{"compound": "Co3Al2Si", "space_group": "P4/mmm", "system": "spin-polarized, FM", "method": "DFT-r2SCAN", "net moment [μB/atom]": 0.2}
{"compound": "Fe3Co", "space_group": "Immm", "system": "+3% biaxial strain in the (010) plane", "measured": "unstrained Fe3Co (phase not stated): saturation moment per atom 2.5 μB (approximate peak value of Fe-Co alloys near this composition)", "method": "BEEF-vdW", "net moment [μB/atom]": 2.4}
{"compound": "MnB4 (manganese tetraboride)", "space_group": "Immm", "system": "ε_biax = +1.2% in the (100) plane", "method": "DFT-r2SCAN", "net moment [μB/atom]": 0.1}
{"compound": "Cr4Fe", "space_group": "I4/m", "method": "BLYP", "net moment [μB/atom]": 0.3}
{"compound": "FeBr2 (iron(II) bromide)", "space_group": "C2/m", "system": "at the lattice parameters of MnBr2", "measured": "unstrained FeBr2 (P-3m1): saturation moment per atom 1.416 μB (in a saturating field, 4.2 K, magnetization above the metamagnetic transition at 3.15 T)", "method": "optB86b-vdW", "net moment [μB/atom]": 0.0}
{"compound": "NiGa2S4 (nickel gallium sulfide)", "space_group": "C2/m", "system": "ε_biax = -4.5% in the (001) plane", "method": "DFT (LDA)", "net moment [μB/atom]": 0.0}
{"compound": "Ag3ReF7", "space_group": "Cm", "method": "TM", "net moment [μB/atom]": 0.3}
{"compound": "L12 Fe3Pt", "measured": "saturation moment per atom 2.2 μB (Cu3Au (L1_2) type, ordered, extrapolated to 0 K, magnetization)", "method": "DFT-r2SCAN", "net moment [μB/atom]": 2.3}